Computed values

Q: What does DFT-PBE give for KCu4AsS4 (space group P21)?
A: The lattice constant a is 6.580 Å, the lattice constant b is 6.458 Å, the lattice constant c is 9.682 Å and the cell angle β is 103.20 degrees.

Task: estimate the MS2 result for tungsten oxytetrafluoride (WOF4) (space group P-1).
Answer: lattice constant a 5.388 Å, lattice constant b 8.834 Å, lattice constant c 8.874 Å, cell angle α 111.33 degrees, cell angle β 92.29 degrees and cell angle γ 92.26 degrees

Task: estimate the r²SCAN+rVV10 result for spinel cadmium indate.
Answer: cohesive energy 4.32 eV per atom

Experiment gives HfPdSn (F-43m) a = 6.299 Å (diffraction).
Q: What does vdW-DF2 give for half-Heusler HfPdSn?
A: The lattice constant a is 6.519 Å.

Experiment gives TbB2 (P6/mmm) a = 3.296, c = 3.889 Å (diffraction).
Q: What does DFT-PBE give for AlB2-type terbium diboride?
A: The lattice constant a is 3.303 Å.

Experiment gives YF3 (Pnma) a volume of 11.95 Å³/atom (diffraction).
Q: What does SCAN give for orthorhombic YF3 (space group Pnma)?
A: The volume is 11.9 Å³ per atom.

Experiment gives MgWO4 (P2/c) a refractive index of 2.167 (at 1064 nm, greatest principal value, prisms).
Task: estimate the DFT-HSE06 result for huanzalaite (magnesium tungstate) (remark: of the electrons alone, at long wavelengths).
Answer: refractive index 1.97 and birefringence 0.181

In the lab, Mn2B (I4/mcm) shows a formation enthalpy of -91.6 kJ/mol (tetragonal, 298 K).
Task: estimate the RPA result for tetragonal dimanganese boride (space group I4/mcm) (structure from r2SCAN relaxation) (remark: from α-Mn).
Answer: formation energy -0.29 eV per atom

As measured, K2WO4 (C2/m) has a = 12.39, b = 6.105, c = 7.56 Å (crystal structure determination, on the paper's own axes).
Task: estimate the HSE06+D3 result for potassium tungstate (K2WO4) (space group C2/m).
Answer: lattice constant a 12.254 Å, lattice constant b 6.021 Å, lattice constant c 7.451 Å and cell angle β 115.55 degrees

When Nb2CAs (P63/mmc) is measured, a = 3.324 Å (powder, X-ray diffraction).
Task: estimate the vdW-DF2 result for Nb2CAs MAX phase (space group P63/mmc).
Answer: lattice constant a 3.434 Å and lattice constant c 12.156 Å

Q: What does DFT-HSE06 give for LuNiC2 (space group Amm2)?
A: The volume is 11.5 Å³ per atom.

Task: estimate the optB86b-vdW result for monazite-type lanthanum vanadate.
Answer: formation energy -3.19 eV per atom